HgFr2F2Cl2 (I4/mmm, tetragonal), (100) surface plane, 12.4 Å slab
functional: HISS
calculated smallest direct gap: 4.562 eV

BiCa (P4/mmm, tetragonal)
functional: r2SCAN+D3(BJ)
formation energy: -0.88 eV atom⁻¹

B2 RuV (Pm-3m, cubic), Pb-on-Ru substitution, 1 in every 16 substituted
functional: HSEsol
DOS within ~0.4 eV of E_F: 0.857 states/eV per atom

BaTeI (Immm, orthorhombic)
functional: PBEsol
calculated electronic band gap: 0.70 eV

InAu4Sc5 (P4/mmm, tetragonal), neutral antisite Sc on the Au sublattice (site 1 of 2), 40-site supercell, all Δμ = 0 relative to the elemental phases
functional: vdW-DF3-opt1
remark: doubtful: it includes the strain energy of another functional's geometry
formation enthalpy: 1.89 eV

ZrP2O7 (Pnnm, orthorhombic), Si-on-P substitution, 1 in every 8 substituted
functional: r2SCAN+rVV10
calculated largest gap near E_F: 4.840 eV
calculated HOMO-LUMO energy gap ΔE_HL: 0.191 eV

UAs (Fm-3m, cubic), (001) surface plane, 11.4 Å slab
functional: PBEsol
average nearest-neighbor distance: 2.805 Å
slab thickness between the outermost nuclei: 8.927 Å
shortest interatomic distance: 2.763 Å

YSc3Sb3Te (Amm2)
functional: r2SCAN
cell volume per atom: 26.6 Å3/atom

AlFeGe (P4_2/mmc, tetragonal), Ni-on-Fe substitution, 1 in every 8 substituted
functional: PBEsol
DOS within ~0.4 eV of E_F: 0.621 states/eV per atom

MoNbN2 (P-31m, trigonal)
functional: HSE06
calculated electronic band gap: 0.00 eV

ordered W0.25Mo0.75 (P2/m, monoclinic), Mn-on-W substitution, 1 in every 8 substituted
functional: r2SCAN
unit cell dimension a: 2.730 Å
b-axis length: 4.454 Å
lattice constant c: 5.226 Å
⟨d⟩ from the doped site to its 8 NNs: 2.746 Å
per-atom volume change ΔV/V_0: -0.392 %

PtWNb14 (Cmmm, orthorhombic), neutral missing Nb atom (site 2 of 6), 32 atoms per supercell
functional: PBEsol
DOS within ~0.4 eV of E_F: 0.988 states/eV per atom

Y4CS3 (I4/mmm, tetragonal), (100) surface plane, 10.8 Å slab
functional: HSE06
calculated electronic band gap: 0.00 eV

Ir7Y3B2 (C2/m, monoclinic), neutral missing Y atom (20-fold site), 36 atoms per supercell
functional: PBEsol
DOS within ~0.4 eV of E_F: 0.767 states/eV per atom

Ni3AgAl4 (P4/mmm), neutral Al-on-Ag antisite, 32-atom cell
functional: PBEsol
DOS within ~0.4 eV of E_F: 0.322 states/eV per atom

beta-TeO3, Se-on-Te substitution, 1 in every 8 substituted
functional: QSGW
calculated largest gap near E_F: 3.909 eV
calculated HOMO-LUMO energy gap ΔE_HL: 3.909 eV
lab value: undoped TeO3 (VF3-type rhombohedral (phase I, beta-TeO3), R-3c): band gap = 3.25 eV (powder)

chalcopyrite CuBS2, Ni-on-B substitution, 1 in every 10 substituted
functional: PBEsol+SOC
remark: doubtful: the moment doesn't fit the electron count, so bands are partly filled on this k-mesh
total magnetization of the cell: 2.546 μ_B
largest on-site spin moment: 1.004 μ_B
magnitude of the largest atomic orbital magnetic moment: 0.064 μ_B

Al4Fe3 (C2/m, monoclinic)
functional: PBEsol+DMFT
largest long-lived d-shell local moment in the paramagnetic state: 1.462 μ_B
largest unscreened (instantaneous) d-shell local moment: 2.102 μ_B

AuSnSb2 (I-42d), In substituting for Sn, 1 in 8
functional: BEEF-vdW
DOS within ~0.4 eV of E_F: 0.464 states/eV per atom

TiSe (Pnma, orthorhombic), (110) surface plane, 7.5 Å slab
functional: r2SCAN
ionization potential (IP): 3.87 eV

ReLi2I6 (P-31m, trigonal)
functional: r2SCAN+rVV10
remark: not the ground state
formation energy: -0.91 eV atom⁻¹

GaIn5Se3S3 (Cm, monoclinic)
functional: rVV10
formation energy: -0.55 eV atom⁻¹

pyrite-type PdSe2, (001) surface plane, 9.3 Å slab
functional: MACE-MPA-0 (machine-learned potential)
specific surface energy: 0.19 J/m²

NiPt5GeSi2 (I-4m2, tetragonal), (100) surface plane, 3.9 Å slab
functional: HSE06
remark: doubtful: it includes the strain energy of another functional's geometry
specific surface energy: 1.42 J/m²

SnTiS4 (P222_1, orthorhombic), neutral antisite S on the Sn sublattice, 24 atoms per supercell
functional: HSE12
calculated largest gap near E_F: 1.787 eV
calculated HOMO-LUMO energy gap ΔE_HL: 1.787 eV

Pb3Mg2S3Se2 (R3m, rhombohedral), (11-20) surface plane, 6.0 Å slab
functional: HSE06
ionization potential (IP): 4.91 eV

Sn4GaMg3Sr2 (P-4m2, tetragonal), neutral missing Sn atom (site 3 of 3), 30 atoms per supercell
functional: r2SCAN
average outward displacement of the defect's nearest neighbors: -0.567 Å
greatest distance moved by any host atom: 1.251 Å

Ag2PdF5 (P-1, triclinic), neutral missing Pd atom, 32 atoms per supercell
functional: mBEEF
remark: doubtful: the moment doesn't fit the electron count, so bands are partly filled on this k-mesh
total magnetization of the cell: 1.234 μ_B
largest on-site spin moment: 0.241 μ_B

CoCaNaH6 (F-43m, cubic)
functional: PBEsol
electron effective mass: 0.66 m0

Sn2PtS3Se3 (P3m1)
functional: r2SCAN+D3(BJ)
unit cell dimension a: 3.703 Å
lattice constant c: 17.46 Å

Ti2SiN (P6_3/mmc, hexagonal), neutral antisite N on the Si sublattice, 32-site supercell, all Δμ = 0 relative to the elemental phases
functional: PET-MAD-S 1.6 (machine-learned potential)
formation enthalpy: 0.90 eV

ordered Sn0.5Ge0.5SSe (P2_1/m, monoclinic), 2D sheet, 3 ML
functional: r2SCAN
remark: doubtful
EA: 5.77 eV